compound, symmetry, system, functional, calculated VBM–CBM gap [eV], expt.
La2O3, P-3m1, -1.2% biaxial strain in the (10-10) plane, r²SCAN+D4, 4.16, unstrained La2O3 (P-3m1): band gap = 5.7 eV
gallium(III) nitride, -, keeping the AlN lattice, LDA, 2.52, unstrained GaN (P63mc): band gap = 3.4 eV (bulk)
ordered Ga0.5Al1.5O3, R3, -, r2SCAN, 5.65, "Ga0.5Al1.5O3 (alloy, R-3c): band gap = 7.88 eV (film, XPS energy-loss onset)"
Sc3AlO6, R32, -, LDA, 4.12, -
Ag2InScO4, P-3m1, -1% (0001) biaxial strain, HSEsol, 2.14, -
Pt3Zn5, Pmm2, -, PBE, 0.00, -
SnGeSeTe, -, free-standing 2D crystal, HSE06@PBE, 0.77, -
magnesium metavanadate, Fm-3m, -, HSEsol, 0.85, -
MgCd3ZnTe5, Cm, "+2% biaxial strain in the (001) plane, other dimensions held", r2SCAN, 1.40, -
InAlO3, R32, -, PBEsol, 2.26, -
Na2GeO2, P2_12_12_1, keeping the Na2SnO2 lattice, PBE+D3(BJ), 2.56, -
GaSc3O6, R3, +1% biaxial strain in the (0001) plane, GW (G0W0 from PBE), 6.29, -
hafnium disulphide, P2_1/c, -, PBE0@PBE, 2.52, "HfS2 (1T, CdI2-type, P-3m1): band gap = 1.99 eV (300 K, optical absorption)"
ordered Sn0.125Si0.875, P-43m, +0.5% (001) biaxial strain, GW (G0W0 from PBEsol), 0.57, -
cubic BZO, Pm-3m, applied [001]–[110] shear of +0.75%, PBE, 3.12, "unstrained BaZrO3 (Pm-3m): band gap = 5.1 eV (powder, UV-vis diffuse reflectance)"
AlTaO4, Cmmm, +2% biaxial strain in the (100) plane, GW (G0W0 from LDA), 3.76, -
potassium cadmium fluoride, P4/mmm, keeping the KCoF3 lattice, HSE06, 5.00, -
ReFeAs, P-62m, keeping the MnFeAs lattice, PBE, 0.00, -
ordered W0.5Mo0.5O2, P-6m2, +0.5% [1-100] uniaxial strain, GW (G0W0 from PBEsol), 1.21, -
anticotunnite caesium selenide, -, initial symmetry P21/c, r2SCAN, 2.42, -
MoS2, -, sheet, HSE06, 2.20, -
FePdCo2, I4/mmm, -, r²SCAN+rVV10, 0.00, -
BaSrTi2O6, P4mm, "+3% biaxial strain in the (001) plane, other dimensions held", PBE0, 3.94, "Ba0.5Sr0.5TiO3 (alloy, Pm-3m): optical gap = 3.05 eV (film, spin-coated at 5500 rpm on Si, annealed at 850 C, Tauc plot from reflectance)"
ilmenite-type manganese metagermanate, R-3, -, HSE03, 3.28, -
Ti2CN, Cmmm, applied [001]–[100] shear of +3.6%, PBEsol, 0.00, -
Sr2Ca2As2O, Imm2, on the lattice of Sr2Ca2Sb2O, HSE06@PBE, 1.85, -
CoPt2Fe, Pmmm, -, LDA, 0.00, -
bridgmanite (MgSiO3), Pnma, -, PBE, 5.44, "MgSiO3 (enstatite, Pbca): band gap = 8.8 eV (300 K, normal-incidence specular reflectance)"
ordered InCl0.75Br0.25, P4/mmm, at 4.5 GPa, revPBE, 0.44, -
GeSiCSn, P3m1, at 3 GPa, PBE, 0.00, -
CdZnIn4O8, F-43m, +0.75% [001] uniaxial strain, PBE, 0.97, -
TaRhCo2, P4/mmm, -, WC, 0.00, -